Calculated properties

zirconium nitride iodide [P$\bar{3}$m1] by r²SCAN -> magnetic moment 0.00 μB per atom
SrI2 [I41/amd] by r²SCAN+rVV10 -> average volume per atom 47.6 Å3/atom; vs lab value: SrI2 (Pbca): volume = 41.18 Å³/atom (diffraction)
PtSnTe [Pmn21] by r²SCAN+rVV10 -> average volume per atom 24.0 Å3/atom
CdSi$_4$P$_4$Cl$_2$ [P$\bar{3}$m1] by r²SCAN+rVV10 -> crystal density 2.95 g/cm³, cohesion energy 3.89 eV per atom
Na$_5$Ni$_3$H$_{12}$ [Im$\bar{3}$m] by GGA-PBE -> calculated band gap 0.00 eV
Bi$_3$Se$_4$Br [P2$_1$/m] by r²SCAN+rVV10 -> magnetic moment 0.00 μB per atom
hexagonal Al$_4$SiC$_4$, compare: mixture by GGA-PBEsol -> volume calculated with the PBEsol functional 11.21 Å3/atom, E$_{form}$ at the PBEsol level -0.084 eV per atom; vs lab value: volume = 11.20 Å³/atom (298 K, diffraction)
AlOF [Pmmn] by r²SCAN+D4 -> average volume per atom 9.8 Å3/atom